| Crystal | Space group | System | Functional | Average volume per atom [Å3/atom] | observed |
|---|---|---|---|---|---|
| Cu2S | Fm-3m | - | PET-OMat-S (machine-learned potential) | 14.4 | Cu2S (P43212): volume = 15.02 Å³/atom (diffraction) |
| cubic Ti (titanium) | Im-3m, no. 229 | - | MEAM (force field) | 17.6 | volume = 17.68 Å³/atom (298 K, diffraction) |
| rhombohedral MgSnSSe | R3m, no. 160 | - | DFT (PBE) | 23.1 | - |
| trigonal TiNb₂N₃ | P-3m1, no. 164 | - | DFT (PBEsol) | 10.1 | - |
| Mn2Fe3Ni5 | P2/m | -3% biaxial strain in the (001) plane | DFT (PBE) | 11.2 | - |
| rhombohedral Ru₂NiCu | R3m, no. 160 | - | DFT (PBEsol) | 12.4 | - |
| monoclinic Hf₂ZrTiO₈ | P2, no. 3 | +1.6% [001] uniaxial strain | SevenNet-l3i5 (machine-learned potential) | 13.8 | - |
| monoclinic Cd₃S₂Se | Cm, no. 8 | - | MACE-MPA-0 (machine-learned potential) | 27.6 | - |
| klockmannite CuSe | P63/mmc | +1.2% biaxial strain in the (0001) plane | DFT-LDA | 19.2 | unstrained CuSe (P63/mmc): volume = 19.31 Å³/atom (diffraction) |
| rhombohedral CuAlCr₂Se₆ | R3, no. 146 | - | SevenNet-0 (machine-learned potential) | 20.7 | - |
| rhombohedral CSi₃ | R3m, no. 160 | biaxial ε∥ = -1.2%, (0001) plane | DFT (PBE) | 14.6 | - |
| CoNiCu | Imm2 | +1.5% biaxial strain in the (100) plane | EAM (force field) | 11.5 | - |
| rhombohedral Pb₈S₆SeTe | R-3m, no. 166 | -1% [0001] uniaxial strain | PET-OMAD-S (machine-learned potential) | 26.9 | - |
| monoclinic SnGeSi₅C₅ | Cm, no. 8 | - | r2SCAN meta-GGA | 16.8 | - |
| CdI2-type magnesium iodide | - | - | PBE+D3(BJ) | 33.5 | volume = 34.18 Å³/atom (150 K, diffraction) |
| tetragonal HfVN₂ | P4/mmm, no. 123 | ferromagnetically ordered | DFT (PBEsol) | 10.1 | - |
| tetragonal GeTiO₃ | P4mm, no. 99 | - | MS2 | 12.2 | - |
| InGa3O6 | R3 | -1.6% biaxial strain in the (0001) plane | PET-OMAD-S (machine-learned potential) | 10.2 | - |
| orthorhombic LiLaVAs₂ | Pmmm, no. 47 | ferromagnetically ordered | DFT (PBEsol) | 19.0 | - |
| TaNbO4 | Cmmm | at 5 GPa | PET-OMat-S (machine-learned potential) | 11.9 | - |
| tetragonal Pb₃ZrTi₂O₉ | P4/mmm, no. 123 | - | DFT (PBEsol) | 12.8 | - |
| rhombohedral Ge₃Si₃N₈ | R-3m, no. 166 | - | SevenNet-l3i5 (machine-learned potential) | 9.3 | - |
| m-hafnium oxide | - | +1.6% [010] uniaxial strain | DFT (PBE) | 11.9 | unstrained HfO2 (P21/c): volume = 11.53 Å³/atom (diffraction) |
| 1T-SnSe2 | P-3m1 | at 8 GPa | r2SCAN+rVV10 | 22.6 | SnSe2 (P-3m1) at ambient pressure: volume = 25.74 Å³/atom (diffraction) |